At the GFN1-xTB (tight binding) level, 1T-NbSe2 in P-3m1 (at 8 GPa) shows a volume per atom of 15.7 A^3/atom. In the lab, NbSe2 (P-6m2) at ambient pressure shows a volume of 21.56 Å³/atom (diffraction).
At the r2SCAN level, HgZn$_3$S$_2$Se$_2$ in #6 (+1% [100] uniaxial strain) (remark: without LO-TO splitting) shows an ω$_{max}$(Γ) of 317 cm^-1.
According to MACE-MPA-0 (machine-learned potential), SrPdAuSi$_2$ in #119 (uniaxially strained by +2.4% along [110], zero transverse strain) has a lowest zone-center optical phonon frequency (negative if imaginary) of 48.30 cm^-1.
According to WC, ω-Nb in #191 (+1.5% [1$\bar{1}$00] uniaxial strain) has a density of states within about 0.2 eV of the Fermi energy of 0.942 states/eV per atom, a mean Fermi velocity ⟨v$_F$⟩ of 4.496 10⁵ m/s, a strain-induced change in total energy of 1.853 meV atom⁻¹ and a uniaxial stress (tension positive) of 2.434 GPa.
According to HISS+SOC, Co$_2$TiSi$_2$ in #139 has a calculated E$_{gap}$ of 0.00 eV.
According to r2SCAN, MgZn$_2$CdTe$_2$Se$_2$ in #6 has a heat of formation of -0.80 eV atom⁻¹.
At the PBEsol level, ZrHfTiO in #71 shows a density of states within about 0.4 eV of the Fermi energy of 0.556 states/eV per atom, a shear modulus (VRH average) of 84.74 GPa, a Young's modulus (Voigt–Reuss–Hill average) of 213.7 GPa, an ω$_{max}$(Γ) of the simulation cell of 540.3 cm^-1, a ΔH$_{mix}$ relative to ZrTi$_2$O (Cmmm) and ZrHf$_2$O (Cmmm) of -4.192 meV atom⁻¹ and a polycrystalline Poisson's ratio ν (Hill average) of 0.261.
According to r2SCAN, InGa$_3$BSb$_5$ in #160 has a density of states within about 0.2 eV of the Fermi energy of 0.047 states/eV per atom.
According to r2SCAN, Nb$_2$Mn$_3$Sn in #166 has a magnetic moment per atom of 0.95 μB per atom.
At the r2SCAN level, AuCu in #59 shows a density of states within about 0.2 eV of the Fermi energy of 0.260 states/eV per atom, a mean Fermi velocity ⟨v$_F$⟩ of 10.51 10⁵ m/s, a shear modulus (VRH average) of 28.75 GPa, a Young's modulus (Voigt–Reuss–Hill average) of 81.05 GPa, a polycrystalline Poisson's ratio ν (Hill average) of 0.410 and a longitudinal wave velocity of the polycrystalline aggregate of 3.571 km s⁻¹. In experiments on AuCu (fcc, Fm-3m), the Young's modulus is 102.97 GPa (polycrystal).
According to evGW0@r²SCAN, B2CO in I-42d has a calculated E$_{gap}$ of 4.73 eV.
At the HSE06 level, AlGaTe$_3$ in #9 (biaxially strained by +2% in the (100) plane) shows a lowest zone-center optical phonon frequency (negative if imaginary) of 36.14 cm^-1.